| Crystal | Space group | System | experimental value | Functional | Result |
|---|---|---|---|---|---|
| BaSnF4 (barium tetrafluorostannate) | P4/nmm | - | a = 4.354, c = 11.251 Å (synchrotron powder XRD) | PBE+D3(BJ) | cell parameter a 4.395 angstrom; lattice constant c 10.88 angstrom |
| SnGe2Bi3Sb3Se12 | - | sheet | - | GGA-PBE | work function 5.52 eV |
| Al5BO | C2 | - | - | SCAN | density of states N(E) averaged over approximately E_F ± 0.4 eV 0.092 states/eV per atom |
| CuMnSb | I-4m2 | Bi at the Sb position, substituted fraction x = 1/8 | - | GGA-PBEsol | substitution energy 0.62 eV |